[optPBE-vdW] Ir2GeB2 (I4/mmm): density of states N(E) averaged over approximately EF ± 0.4 eV = 0.379 states/eV per atom
[PET-OMat-S (machine-learned potential)] D019 Ir3W, Cu on the W site (Cu_W), 1 out of 6: substitution energy E_sub = 1.5 eV
[DFT-HSE06] Fe12B5Si (Immm), neutral Fe vacancy (V_Fe) (14-fold site), periodic cell with 36 atoms (remark: doubtful: the cells may differ in a second way, such as a distortion that only some of them made, so their differences needn't come from the stated change): density of states N(E) averaged over approximately EF ± 0.4 eV = 0.290 states/eV per atom, spin polarization around the Fermi energy = -26.01 %, net spin magnetization integrated over the cell = 60.22 μ_B, max. atomic spin moment ms = 3.053 μ_B
[DFT (LDA)] Fe5Co3Pt8 (Pm), neutral Pt vacancy (site 6 of 8), 32-atom cell, from the pure elements (remark: doubtful: it includes the strain energy of another functional's geometry): formation enthalpy = 3.0 eV
[PET-MAD-S 1.6 (machine-learned potential)] Mo6Nb (R-3m), (0001)-oriented surface, film 12.7 angstroms in thickness: surface energy σ = 3.3 J/m²
[r2SCAN+rVV10] SnCoTi (P6_3/mmc): density of states N(E) averaged over approximately EF ± 0.2 eV = 0.774 states/eV per atom
[HSEsol] AlGa2Co3 (P4/mmm): density of states N(E) averaged over approximately EF ± 0.4 eV = 0.330 states/eV per atom
[mTASK] SmCa4B3O10 (Cm): max. atomic spin moment ms = 4.962 μ_B
[SevenNet-0 (machine-learned potential)] Ni2PdFeMn2 (P4mm), (110)-oriented surface, film 3.9 angstroms in thickness: surface energy σ = 1.3 J/m²
[BEEF-vdW] NiRhBa2 (R3m), (11-20)-oriented surface, film 4.2 angstroms in thickness: E_vac − EF = 2.7 eV
[DFT-r2SCAN] FeMoTa2 (Fm-3m), (110)-oriented surface, film 6.6 angstroms in thickness (remark: doubtful): surface energy σ = 3.0 J/m²
[PBEsol+D3] Ge7C (Imm2), neutral Cu interstitial (Cu_i), periodic cell with 32 atoms: theoretical energy of the lowest unoccupied state relative to the highest occupied state = 0.000 eV
[SOGGA] ScPd4Ga2Al (R-3m), (10-10) surface, 6.3 Å film (remark: doubtful: it includes the strain energy of another functional's geometry): surface energy σ = 1.7 J/m²
[DFT-PBEsol] AgCu2Y3 (P4/mmm): mean atomic volume = 21 Å^3/atom
[mBEEF] Cu2SiS2Se (Imm2), (010)-oriented surface, film 16.5 angstroms in thickness: ionisation energy = 4.8 eV
[r2SCAN-L] Au8Rh (I4/mmm): density of states N(E) averaged over approximately EF ± 0.2 eV = 0.489 states/eV per atom
[DFT-PBEsol] Co5NbTi4 (P4/mmm), (101)-oriented surface, film 11.4 angstroms in thickness: avg. NN distance rNN = 2.427 angstrom, film thickness t from the outermost nuclear positions = 10.68 angstrom, shortest nearest-neighbor distance = 2.330 angstrom
[r2SCAN+D3(BJ)] Mo3TiZr2N6 (P312), neutral Mo vacancy (V_Mo) (site 1 of 3), 36-atom supercell, elemental reference states: formation enthalpy = 1.6 eV
[DFT-HSE06] AgCuIn2Se4 (I-42m), (100) surface, 14.8 Å film: theoretical minimum direct energy gap = 0.871 eV; vs lab value: AgCuIn2Se4 (alloy, I-42d): band gap 1.14 eV (film, optical absorption)
[DFT (LDA)] hP12-WB2 (P6_3/mmc), Ir on the W site (Ir_W), 1 out of 16 (remark: doubtful: it includes the strain energy of another functional's geometry): substitution energy E_sub = 1.8 eV
[HISS] TiWHf2O8 (Cmm2), (100)-oriented surface, film 10.0 angstroms in thickness: net spin moment = 0.2 μB/atom
[r2SCAN+rVV10] NiCo3 (I4/mmm), Ga on the Co site (Ga_Co) (site 2 of 2), 1 out of 24 (remark: doubtful: it includes the strain energy of another functional's geometry): substitution energy E_sub = -0.3 eV
[HSEsol] CaO2 (Pna2_1): theoretical minimum direct energy gap = 5.817 eV
[SG4] Sr2Ba2SO3 (I4/mmm) (remark: doubtful): harmonic mean of the directional hole effective masses = 0.968 mₑ